{"compound": "BaSrSi8O18", "space_group": "P312", "method": "r2SCAN+D3(BJ)-ATM", "hole mass (harmonic mean over directions) [m_e]": 2.026}
{"compound": "Ca2AgCd", "space_group": "Fm-3m", "method": "r2SCAN+SOC", "density of states within about 0.2 eV of the Fermi level [states/eV per atom]": 0.726, "mean Fermi velocity [10⁵ m/s]": 6.135}
{"compound": "TaCoRh2", "space_group": "P4/mmm", "method": "DFT-HSE06", "energy of formation [eV/atom]": -0.44}
{"compound": "HfZrSn2S8", "space_group": "C2/m", "method": "DFT (LDA)", "calculated band gap [eV]": 0.00}
{"compound": "PtMn", "space_group": "P4/mmm", "method": "LDA (VWN)", "net moment [μB/atom]": 0.00}
{"compound": "Zr2TaSi6", "space_group": "C222", "method": "PET-OMat-S (machine-learned potential)", "bulk modulus [GPa]": 137}
{"compound": "hexagonal gadolinium sesquioxide", "space_group": "P-3m1", "system": "-3.6% biaxial strain in the (10-10) plane, other dimensions held", "method": "DFT-r2SCAN", "lowest optical phonon at the zone centre (negative if imaginary) [cm⁻¹]": 115.4}
{"compound": "LaAu2AgGa2", "space_group": "P-3m1", "method": "DFT-PBEsol", "remark": "without LO-TO splitting", "top optical phonon [cm-1]": 184}
{"compound": "rock-salt scandium monosulphide", "space_group": "Fm-3m", "method": "mBEEF", "volume [Å³/atom]": 17.9, "experiment": "volume = 17.23 Å³/atom (diffraction)"}
{"compound": "SrCd4", "space_group": "I4/mmm", "system": "on the lattice of SrIn4", "method": "DFT-HSE06", "calculated band gap [eV]": 0.00}
{"compound": "ZrGeO4", "space_group": "Cmmm", "method": "DFT-r2SCAN", "remark": "without LO-TO splitting", "top optical phonon [cm-1]": 806, "experiment": "ZrGeO4 (I41/a): highest zone-centre phonon = 802 cm⁻¹ (powder, Raman spectroscopy)"}
{"compound": "wolframite-type scandium orthotantalate", "system": "-2% uniaxial strain along [100]", "method": "DFT-r2SCAN", "lattice constant a [Å]": 4.710, "lattice constant b [Å]": 5.743, "lattice constant c [Å]": 5.144, "density [g/cm³]": 6.920, "mean distance to the nearest neighbour [Å]": 1.950, "shortest distance from Sc to its first shell of neighbours [Å]": 2.072}